[r2SCAN] CaHfO3 (R3c): volume = 13.0 Å³/atom
[PBEsol] Na3AlH6 (R-3): formation energy = -0.19 eV/atom; vs measured: Na3AlH6 (P21/c): formation enthalpy -238 kJ/mol
[anisotropic Eliashberg theory in PBEsol] LiZrOsSn (F-43m): superconducting temperature by anisotropic Eliashberg theory = 4.6 K
[anisotropic Eliashberg theory in PBEsol] Li2PdSi2 (I41/amd): superconducting temperature by anisotropic Eliashberg theory = 0.7 K
[r2SCAN] YNiGa2 (Cmcm): width of the hyperbolic range of photon energy = 0.00 eV, chroma C* = 15, lightness L* = 78, redness a* = -3, yellowness b* = 14, least plasma energy over polarisations = 3.47 eV
[PBEsol] Ta2O5 (I4_1/amd): density = 7.61 g/cm³; vs measured: Ta2O5 (α (tetragonal)): density 8.37 g/cm³ (296 K)
[DD-r²SCANH with spin-orbit coupling] CdP4 (P21/c): excess of the least direct gap over the band gap by DD-r2SCANH = 0.19 eV
[r2SCAN] KMo2SbO8 (P-1): computed band gap = 2.62 eV
[r²SCAN, for the best-conducting or the mean polarisation] Pd2AsTe3Se3 (R3), wavelength: 633, thickness: 10 (remark: above a zero of ε1 at 6.16 eV that is too damped to count): energy of the lowest plasmon for the best-conducting or the mean polarisation = 20.39 eV
[r²SCAN+rVV10] B4As2Cl4 (Fdd2): density = 2.46 g/cm³, energy above competing phases = 174 meV/atom, cohesive energy = 4.17 eV/atom
[r2SCAN] Ca3AgHg2Pb3 (P-6m2): density = 8.41 g/cm³, cohesive energy = 2.55 eV/atom, states at Fermi level = 0.248 per eV per atom
[r²SCAN+D4] SbOBr (Pmn21): net magnetic moment = 0.00 μB/atom
[r²SCAN+rVV10] Ca(BF4)F (C2/c): formation energy = -3.57 eV/atom
[r²SCAN+rVV10] Ba3Zr2Te3S4 (I4/mmm): density = 5.07 g/cm³, energy above competing phases = -6 meV/atom, cohesive energy = 5.18 eV/atom
[r2SCAN] TiOsO3Cl2 (Pmmm), NSP calculation: formation energy = -1.53 eV/atom
[r2SCAN] Y3RuAs2 (P-3m1): root-mean-square Fermi velocity = 3.53 10⁵ m/s, ratio of the middle to the lowest plasma frequency = 1.5